First-principles data

PBE0 run on MgSn(BO3)2 [R-3] finished: volume = 10 Å³ per atom; vs measured: volume 9.55 Å³/atom (diffraction)
GGA-PBE run on titanium tin sulfide (Ti5SnS4) [P-6m2], non-spin-polarized finished: ρ = 5.08 g/cm³, E_coh = 5.43 eV atom⁻¹, density of states at the Fermi level = 0.40 per eV per atom
HSE run on intermetallic Ta3Rh2IrSn3 [Imm2] finished: calculated minimum direct band gap = 1.86 eV
r2SCAN+U run on MoOF [Pmn2_1] finished: volume = 13 Å³ per atom
HSE run on ZrTiTe4 [C2/m] finished: calculated electronic band gap = 0.0 eV
r2SCAN+U run on manganese vanadium oxide (MnV4O5) [C2/m] finished: ρ = 5.52 g/cm³, energy relative to competing phases = 30 meV atom⁻¹
HSE run on lithium yttrium zirconium oxide (LiYZr7O16) [F-43m] finished: formation energy from the elements = -3.4 eV atom⁻¹
r²SCAN run on scandium nickel germanide (ScNiGe2) [Immm] finished: volume = 16 Å³ per atom